Computed values

When fct CoPt (under +2.25% shear between [100] and [001]) is calculated with r²SCAN+SOC, the total magnetic moment per atom is 1.21 μB per atom. Measurements on unstrained CoPt (P4/mmm) find a net moment of 1.2 μB/atom.

When Cd2NiC10N4O8H14Cl4 (space group P-1) is calculated with LDA, the total magnetic moment per atom is 0.05 μB per atom.

We ran r²SCAN on FePd6Sb (space group P4/mmm) ((001)-plane biaxial strain: +3%, cell clamped out of plane) and found that its total magnetic moment per atom is 0.59 μB per atom.

We ran HSE06 on MnFeCo2Pd6 (space group P2_1/m) (lattice parameters set to MnFeCo2Ni6 values) and found that its total magnetic moment per atom is 1.30 μB per atom.

We ran r²SCAN-L on CoCuO4 (space group Cmmm) (lattice parameters set to IrCuO4 values) and found that its total magnetic moment per atom is 0.57 μB per atom.

We ran OFR2 on KNiRhCl6 (space group P-31m) and found that its total magnetic moment per atom is 0.22 μB per atom.

We ran MS1 on Fe2Ni3Ge (space group P-3m1) (remark: doubtful: the cells may differ in a second way, such as a distortion that only some of them made, so their differences needn't come from the stated change) and found that its total magnetic moment per atom is 1.17 μB per atom.

We ran PBEsol on Ni6IrPt (space group P4/mmm) (lattice parameters set to Rh6IrPt values) and found that its total magnetic moment per atom is 0.71 μB per atom.

When CsCl-type MnPd is calculated with WC (remark: not the ground state), the total magnetic moment per atom is 2.18 μB per atom.

When Co7Al (space group Fm-3m) ((001)-plane biaxial strain: +1.6%, cell clamped out of plane) is calculated with LDA, the total magnetic moment per atom is 1.21 μB per atom.

When CaLaGdCu6 (space group P6/mmm) is calculated with HISS, the total magnetic moment per atom is 0.87 μB per atom.

When Co2PdPt2 (space group C2/m) (lattice parameters set to Co2PdNi2 values) is calculated with optPBE-vdW, the total magnetic moment per atom is 0.83 μB per atom.